## ZnCuO₂ (P3m1)
DFT (PBE) results
volume: 12.1 Å³ per atom

## CdSc2O4 (Fd-3m)
DFT (PBEsol) results
volume: 12.9 Å³ per atom

## Ag
optB86b-vdW results
volume: 17.1 Å³ per atom
lab value: volume = 17.05 Å³/atom (293 K, diffraction)

## Hg₂P₃Cl (C2/c), +1.6% [100] uniaxial strain
DFT (PBEsol) results
volume: 21.7 Å³ per atom

## ZnMg₆O₇ (R3̄m)
MACE-MPA-0 (machine-learned potential) results
volume: 9.7 Å³ per atom

## wurtzite BeS (P63mc)
DFT-LDA results
volume: 13.7 Å³ per atom

## Nb₂Zr₃C₅ (I4/mmm)
DFT (PBE) results
volume: 12.3 Å³ per atom

## SnZnO₃ (R32)
DFT (PBEsol) results
volume: 11.4 Å³ per atom

## VTaO₅ (P2₁/m)
DFT (PBEsol) results
volume: 12.8 Å³ per atom
lab value: VTaO5 (Pnma): volume = 16.19 Å³/atom (diffraction)

## InSc₂YN₄ (I4̄m2), (001) in-plane biaxial strain of +1.5%
DFT (PBEsol) results
volume: 12.6 Å³ per atom

## rock-salt PbSe (Fm-3m)
WC results
volume: 28.3 Å³ per atom
lab value: volume = 28.67 Å³/atom (298 K, diffraction)

## GaAl2Sb3 (I-4m2), -1% uniaxial strain along [001]
DFT (PBE) results
volume: 30.3 Å³ per atom